Calculated properties

When Rb3NiPd2F9 (space group P-3m1) is calculated with r2SCAN+U, the D_calc is 5.14 g cm⁻³.

We ran HSE06 on BaFe2S3 (space group Cmcm) and found that its computed bandgap is 2.11 eV. Measurements on BaFe2S3 (Cmcm) find a band gap of 0.16 eV (Arrhenius fit of resistivity).

We ran PBEsol+DMFT at 600 K with a fixed double counting on MnPdP (space group P4/nmm) (double counting: fixed, kelvin: 600) and found that its magnetic-ion contribution to the states at the poorer edge of the DMFT gap (0 if there is no gap or a wide band sets it) is 0.0 %.

We ran GGA-PBE on AlCrO3 (space group R3c) and found that its computed lowest direct bandgap is 1.90 eV.

We ran r²SCAN on CoFe3B8 (space group Pm) and found that its computed bandgap is 0.00 eV.

We ran r²SCAN on VLi3H6 (space group R-3) and found that its computed bandgap is 0.85 eV.

When PtSrBaH6 (space group C2221) is calculated with DD-r2SCANH with spin-orbit coupling, the computed bandgap is 2.59 eV.

We ran r²SCAN on SnAuLa (space group P63mc) (nonmagnetic calculation) and found that its G-modulus is 36 GPa and its E-modulus is 94 GPa.